DFT results

Calculations on tetragonal BaHg2Tl7 [P4/mmm] with r2SCAN+rVV10, from the optical spectrum yield a Drude plasma energy ħω_p of 5.30 eV. With r2SCAN+rVV10, we obtain for orthorhombic TaCBr [Pmmn] a total magnetic moment per atom of 0.0 μB/atom. Calculations on beta-zirconium monosilicide [Cmcm] with r2SCAN yield a volume per atom of 18 Å^3/atom. Measurements on ZrSi (Cmcm) find a volume of 17.49 Å³/atom (diffraction). Calculations on monoclinic lithium nickel oxide (LiNiO2) [P2_1/c] with derived from harmonic phonons (r2SCAN+U, with PBEsol+U's Born charges) yield a harmonic volumetric heat capacity at 298 K (r2SCAN+U) of 3.69 MJ/(m³·K). With Boltzmann equation in PET-OMat, on a structure that the potential relaxed and DFT didn't, we obtain for cubic TaFeAs [F-43m] (temperature: 300) an average κL at 300 K (MLIP, BTE) of 24.63 W m⁻¹ K⁻¹, a κL along the highest-κL direction (BTE, MLIP, 300 K) of 24.63 W m⁻¹ K⁻¹, a lattice contribution to the thermal conductivity at 300 K, minimized over direction (Boltzmann equation, ML interatomic potential) of 24.63 W m⁻¹ K⁻¹, a κph anisotropy ratio (max/min, 300 K, MLFF + BTE) of 1.00, a MLIP-BTE average κ_lat at 300 K with no isotope scattering of 24.67 W m⁻¹ K⁻¹ and a mean relative phonon linewidth at 300 K (BTE, machine-learning potential) of 0.5 %. With r2SCAN+rVV10, we obtain for rhombohedral ScSiTe3 [R-3] (temperature: 300) a lattice thermal conductivity along the most conductive direction at 300 K (dispersion-corrected r2SCAN) of 6.7 W m⁻¹ K⁻¹, an isotopically pure average lattice thermal conductivity at 300 K (r2SCAN, BTE) of 4.99 W m⁻¹ K⁻¹, a τ_4ph⁻¹/τ_tot⁻¹ for heat-carrying modes (r2SCAN-BTE, T = 300 K) of 6 % and a phonon mean free path at 50% cumulative lattice thermal conductivity at 300 K (BTE, r2SCAN) of 65.1 nm. Calculations on AlTiO3(OH) [Pm] with r2SCAN yield a volume per atom of 9 Å^3/atom. Calculations on cubic KTa4O9F3 [P2_13] with PBEsol yield a total magnetic moment per atom of 0.0 μB/atom. With HSE06, we obtain for BaSrSiSe4 [P21] a calculated band-gap energy of 3.2 eV. With r2SCAN, we obtain for LaPtSi3 [I4mm] a volume per atom of 18 Å^3/atom. Calculations on orthorhombic HfFeC2 [Amm2] with r2SCAN yield a total magnetic moment per atom of 0.0 μB/atom. With r2SCAN+rVV10, we obtain for HfBBr [R3m] a spectral width of the transparent region above the lowest plasmon frequency of 0.18 eV, a hyperbolic bandwidth of 0.17 eV, a CIE 1976 a,b chroma of 12, a perceptual lightness L* of 71, an a* (+ red, − green) of -6 and a b* color value (+ yellow, − blue) of 10.